DFT results

| Compound | Space group | Case | Functional | Remark | Result | experimental value |
|---|---|---|---|---|---|---|
| TlTaSe₃ | Pnma, no. 62 | - | r2SCAN+rVV10 | - | net moment 0.00 μB/atom | - |
| SiO₂N | R3, no. 146 | - | r2SCAN, an upper bound | - | depth of the polar well 1.7 meV per atom; barrier to reversing the polarisation 1.7 meV per atom | - |
| Ba4Cu3MoO12 | C2/m | - | DFT (r2SCAN) | - | volume 13.2 Å³/atom | - |
| NaMn2F5 | P-1 | transition: Curie | r2SCAN fit to orders, Monte Carlo | - | Curie temperature by the fit to orders 67 K | - |
| Rb₂Te | P6₂22, no. 180 | - | hybrid DFT (HSE06) | - | theoretical least direct gap 1.66 eV | - |
| PtAu₅In₄ | P3m1, no. 156 | - | DFT (PBE) | - | volume 21.5 Å³/atom | - |
| Bi₂O₂S | R-3, no. 148 | - | hybrid DFT (HSE06) | - | theoretical band gap 2.46 eV | - |
| Li₅Nd₄LuSe₂S₈ | R-3m, no. 166 | - | hybrid DFT (HSE06) | 4f levels left out | theoretical band gap 2.19 eV | - |
| MnSnSe₂Cl | C2/m, no. 12 | - | r2SCAN+rVV10 | - | energy of formation -0.85 eV/atom | - |
| Na2PbCdS4 | I-4 | - | DFT (r2SCAN) | - | energy of formation -0.80 eV/atom | - |
| Rb2WO4 | Fddd | - | DFT (PBE) | - | energy of formation -2.21 eV/atom | - |
| PaTcP | P6₃/mmc, no. 194 | - | DFT (PBEsol) | - | density 11.33 g/cm³; states at Fermi level 1.17 per eV per atom | - |
| ScAl | Cmcm, no. 63 | - | DFT (r2SCAN) | - | largest atomic moment 0.23 μB; magnetisation 0.13 T; size of the spin polarisation at Fermi level 23 %; lead of parallel spins over the best other order 1 meV per magnetic atom | - |
| CoCrI₄ | P2₁2₁2, no. 18 | - | r2SCAN+U+rVV10 | - | energy of formation -0.37 eV/atom | - |
| BaO2 | P63/mmc | - | DD-r2SCANH with spin-orbit coupling | - | excess of the least direct gap over the band gap by DD-r2SCANH 0.19 eV | - |
| LaCoO₃ | Imma, no. 74 | - | r2SCAN+U | - | volume 11.5 Å³/atom | LaCoO3 (Pm-3m): volume 11.15 Å³/atom (diffraction) |
| Mg₄Co₂GeO₈ | I4/mmm, no. 139 | - | hybrid DFT (HSE06) | - | largest atomic moment 2.60 μB; magnetisation 0.00 T; lead of parallel spins over the best other order -58 meV per magnetic atom | - |
| Sr₂CdAs₂ | Cmc2₁, no. 36 | - | hybrid DFT (HSE06) | - | theoretical least direct gap 1.25 eV | - |
| LiGaSn | P63mc | - | DFT (PBE) | - | energy of formation -0.25 eV/atom | - |
| LiMnH₃ | Pm-3m, no. 221 | - | DFT (r2SCAN) | - | volume 8.2 Å³/atom | - |
| U₂Co₃Si | P6₃/mmc, no. 194 | - | DFT (r2SCAN) | - | volume 14.1 Å³/atom | - |
| Hg₂GeTe₄ | I-42m, no. 121 | - | DFT (PBE) | - | net moment 0.00 μB/atom | - |
| defect chalcopyrite CdAl₂S₄ | I-4, no. 82 | - | DFT (r2SCAN) | - | bulk modulus 44 GPa; shear modulus 23 GPa; Young's modulus 59 GPa | bulk modulus 44.6 GPa (powder, high-pressure X-ray diffraction) |
| SrMg₅N₄ | P-3m1, no. 164 | - | DFT (r2SCAN) | - | energy of formation -0.81 eV/atom | - |